Calculated properties

Ge<sub>3</sub>Si<sub>3</sub>N<sub>8</sub> (Cc, No. 9) by HSE06+D3(BJ) -> theoretical smallest direct gap 5.029 eV
TiHfPb<sub>2</sub>O<sub>6</sub> (I4/m, No. 87), -1.5% biaxial strain in the (001) plane by DFT-PBEsol -> theoretical smallest direct gap 2.210 eV
beta-GaSe by hybrid DFT (HSE06) -> theoretical smallest direct gap 1.714 eV; vs experiment: smallest direct gap = 1.97 eV (powder, diffuse reflectance)
La<sub>3</sub>SiI<sub>5</sub> (P-1, No. 2) by HSE06@PBE -> theoretical smallest direct gap 0.777 eV